Computed values

formula	symmetry	system	method	lattice constant a [Å]	lattice constant b [Å]	lattice constant c [Å]	density [g/cm³]	mean distance to the nearest neighbour [Å]	shortest distance from Ca to its first shell of neighbours [Å]	experiment
calcium orthostannate	No. 55	(001) biaxial strain, ε = +3%	HSE06	5.909	10.03	3.214	4.582	2.171	2.377	Ca2SnO4 (Pbam): a = 5.754, b = 9.702, c = 3.266 Å (diffraction, on the paper's own axes)